Crystal	Space group	Functional	Result	measured
hcp Pd	-	GGA-PBEsol	C33 302.7 GPa; C44 33.95 GPa; Poisson's ratio (Voigt–Reuss–Hill average) 0.399; longitudinal wave velocity of the polycrystalline aggregate 4.670 km/s; S-wave velocity of the polycrystalline material 1.917 km/s; θD^el 263.9 K	Pd (Fm-3m): longitudinal speed of sound 4.57 km/s (ultrasonic), transverse speed of sound 1932 m/s (polycrystal, 293 K); Pd (fcc, Fm-3m): Poisson's ratio 0.39 (298 K, annealed); Pd (phase not stated): Debye temperature 275 K (calorimetric, from data near half the Debye temperature)
ordered In0.5Ga0.5S	P-6m2, hexagonal	r2SCAN+D3(BJ)	C33 43.20 GPa; C44 9.08 GPa; Poisson's ratio (Voigt–Reuss–Hill average) 0.258	-
BrMg2P	R3m, rhombohedral	PBE+D3(BJ)	C33 36.48 GPa; C44 8.24 GPa; Poisson's ratio (Voigt–Reuss–Hill average) 0.341	-
BiS3Sb	R3m, rhombohedral	r2SCAN+D3(BJ)	C33 37.78 GPa; C44 17.42 GPa; Poisson's ratio (Voigt–Reuss–Hill average) 0.248	-
ReSTe	P-3m1, trigonal	PBE+D3(BJ)	C33 74.55 GPa; C44 0.61 GPa; Poisson's ratio (Voigt–Reuss–Hill average) 0.365	-
Au2CuSn3	P63/mcm, hexagonal	GGA-PBE	C33 151.4 GPa; C44 30.25 GPa	-
S2Te2WZr	P-6m2, hexagonal	PBE+D3(BJ)	C33 55.55 GPa; C44 11.85 GPa	-
γ-InSe	R3m	PBEsol+D3(BJ)	C33 50.15 GPa; C44 14.12 GPa; Poisson's ratio (Voigt–Reuss–Hill average) 0.285	C33 36 GPa
ordered W0.5Mo0.5Te2	P-6m2, hexagonal	r2SCAN+rVV10	C33 43.76 GPa; C44 18.59 GPa; Poisson's ratio (Voigt–Reuss–Hill average) 0.191	-
ordered CdSe0.5Te0.5	P3m1, trigonal	GGA-PBEsol	C33 75.59 GPa; C44 11.73 GPa; Poisson's ratio (Voigt–Reuss–Hill average) 0.361; longitudinal wave velocity of the polycrystalline aggregate 3.355 km/s; S-wave velocity of the polycrystalline material 1.565 km/s; θD^el 166.6 K	-
wurtzite CdTe	P63mc, hexagonal	r²SCAN	C33 70.40 GPa; C44 11.40 GPa; Poisson's ratio (Voigt–Reuss–Hill average) 0.349; longitudinal wave velocity of the polycrystalline aggregate 3.217 km/s; S-wave velocity of the polycrystalline material 1.551 km/s; θD^el 158.2 K	CdTe (zinc blende, F-43m): Debye temperature 163 K (from elastic constants); CdTe (zincblende, F-43m): Poisson's ratio 0.41, longitudinal speed of sound 3.35 km/s, transverse speed of sound 1.7 km/s (300 K)
ordered Ge1.5Si1.5N4	R3, rhombohedral	GGA-PBE	C33 451.8 GPa; C44 107.0 GPa; Poisson's ratio (Voigt–Reuss–Hill average) 0.264; empirical Vickers hardness estimate 18.44 GPa; longitudinal wave velocity of the polycrystalline aggregate 9.083 km/s; S-wave velocity of the polycrystalline material 5.145 km/s	-